Simulation summary

According to r²SCAN+rVV10, ordered CdTe<sub>0.5</sub>Se<sub>0.5</sub> [#115] has a bulk modulus B<sub>0</sub> of 48 GPa.
According to r²SCAN, CuGaSi<sub>2</sub>O<sub>6</sub>(100) surface [#15] has a surface energy of 0.9 J/m^2.
At the r²SCAN level, Mg<sub>3</sub>Cu<sub>2</sub>Be(111) surface [#227] shows an E<sub>vac</sub> − E<sub>F</sub> of 3.4 eV.
According to HSE06, CaO<sub>2</sub> (calcium peroxide) [#15] has a computed direct gap E<sub>g</sub>^dir of 5.32 eV.
At the r²SCAN level, Ta3NbSi2 [Cmmm] shows a magnetization M of 0.0 μ_B/atom.
According to HSE06+D3, ThO2 [P63/mmc] has a V/N of 14 Å^3/atom. Measurements on ThO2 (Fm-3m) find a volume of 14.57 Å³/atom (diffraction).
At the r²SCAN level, the (001) surface of Ca5Zn3Ge4O16 [P-1] shows a surface energy of 1.2 J/m^2.
According to r²SCAN, Sc<sub>5</sub>Ru<sub>3</sub>(001) surface [#123] (remark: on the first side of (001), next to Sc) has a r2SCAN activation energy for CH<sub>4</sub> dissociation from the gas phase of 0.76 eV and a r2SCAN transition-state energy for CH<sub>4</sub> dissociation of 0.76 eV.
According to r²SCAN, LiMg<sub>2</sub>Pd<sub>2</sub> [#139] has a V/N of 16 Å^3/atom.
At the DD-r²SCANH level, chalcopyrite BeSiN2 [I-42d] shows an energy by which the lowest direct gap exceeds the band gap with the DD-r2SCANH functional of 0.00 eV.
At the r²SCAN level, (SF<sub>6</sub>)(F<sub>2</sub>) [#2] shows a high-frequency dielectric constant ε<sub>∞</sub> (r2SCAN) of 1.79.
At the r²SCAN level, Ti [P6/mmm] shows a computed energy gap of 0.0 eV. Measurements on Ti (hexagonal) find a band gap of 0 eV (a metal, no gap).